Ag3Ni3Sn2 [P4mm] was studied in GGA-PBEsol, where its V/N equals 15.2 Å³/atom.

Within GGA-PBE, the manganese gold silicide MnAuSi [Cm] is found to have a V/N of 15.1 Å³/atom.

GaIn2P2As [Imm2] was studied in GGA-PBE, where its V/N equals 25.5 Å³/atom.

Within GGA-PBE, ordered In0.4Al0.6N [R-3m] is found to have a V/N of 10.3 Å³/atom.

Sc4Mn7Al [P-3m1] was studied in GGA-PBEsol, where its V/N equals 13.8 Å³/atom.

the cobalt nickel silicide CoNiSi4 [I4_1/amd] (uniaxially strained by -0.8% along [110]) was studied in GGA-PBE, where its V/N equals 12.9 Å³/atom.

the lead silicide Pb3Si5 [Pmm2] (under biaxial strain of -2% in the (001) plane) was studied in PET-OMat-S (machine-learned potential) (remark: doubtful: it relaxed to a cell whose proportions differ from the given one's by over 8%), where its V/N equals 27.3 Å³/atom.

B1 BaTe (uniaxially strained by -2.4% along [001]) was studied in GGA-PBE, where its V/N equals 43.7 Å³/atom. When unstrained BaTe (Fm-3m) is measured, the volume is 42.62 Å³/atom (diffraction).

HfWCSi [R3m] was studied in PET-OMAD-S (machine-learned potential) (remark: doubtful: it relaxed to a cell whose proportions differ from the given one's by over 8%), where its V/N equals 14.0 Å³/atom.

ordered Sn0.5Ge0.5O [P4/nmm] was studied in DFT-LDA, where its V/N equals 14.9 Å³/atom.

ordered Ga0.125Al0.875P [R3m] was studied in GGA-PBEsol, where its V/N equals 20.4 Å³/atom.

Within r²SCAN, ordered Ge0.25Si0.75 [P2/m] (under biaxial strain of -2.4% in the (100) plane) is found to have a V/N of 19.9 Å³/atom.